Calculated properties

formula & symmetry & system & method & volume per atom [Å3/atom] & experiment \\
\hline
C$_{16}$H$_{2}$Br$_{2}$F$_{10}$N$_{4}$ & No. 2 & at 2 GPa & vdW-DF2 & 11 & C16H2Br2F10N4 (P-1) at ambient pressure: volume = 12.45 Å³/atom (100 K, diffraction) \\